{"formula": "NaLiAs2S4", "sg": "P1", "xc": "r2SCAN", "calculated band gap [eV]": 1.60}
{"formula": "LiF", "sg": "Amm2", "xc": "r²SCAN+rVV10", "calculated band gap [eV]": 6.93, "expt.": "LiF (rock salt, Fm-3m): band gap 13.7 eV (mostly low-temperature values)"}
{"formula": "CsRbTl2F6", "sg": "R3", "xc": "HSE06", "calculated band gap [eV]": 3.69}
{"formula": "Rb2SbBrCl4", "sg": "C2", "xc": "DD-RSH-CAM with spin-orbit coupling", "calculated band gap [eV]": 3.11}
{"formula": "BaPt(CN)4", "sg": "P4/mmm", "xc": "GW (G0W0@HSE06)", "calculated band gap [eV]": 5.22}
{"formula": "MgAl2O4", "sg": "R3m", "xc": "r2SCAN", "calculated band gap [eV]": 5.49}
{"formula": "ThOsCl", "sg": "P4/nmm", "xc": "r²SCAN+rVV10", "calculated band gap [eV]": 0.00}
{"formula": "Na2Ca2(CO3)3", "sg": "Amm2", "xc": "an optimally tuned hybrid", "calculated band gap [eV]": 8.83, "expt.": "optical gap 6.05 eV (powder, UV cutoff edge in diffuse reflectance)"}
{"formula": "TlPb2ScS4", "sg": "Cmmm", "case": "start: r²SCAN", "xc": "GW (G0W0@r²SCAN)", "calculated band gap [eV]": 1.16}
{"formula": "Rb2Ti2O5", "sg": "C2/m", "xc": "PBE", "calculated band gap [eV]": 3.41}
{"formula": "Co4I3Br9", "sg": "P1", "xc": "HSE06", "calculated band gap [eV]": 2.48}
{"formula": "AcFeSi", "sg": "P4/nmm", "xc": "r²SCAN+rVV10", "calculated band gap [eV]": 0.00}
{"formula": "AlSeBr", "sg": "Pca2_1", "xc": "DD-RSH-CAM with spin-orbit coupling", "calculated band gap [eV]": 5.55}
{"formula": "AcCuCl4", "sg": "P4/nbm", "xc": "HSE06", "calculated band gap [eV]": 4.37}
{"formula": "KAgF4", "sg": "I4/mcm", "xc": "G0W0 with spin-orbit coupling", "calculated band gap [eV]": 5.92}
{"formula": "TlAl2PS6", "sg": "I422", "xc": "r2SCAN", "calculated band gap [eV]": 3.03}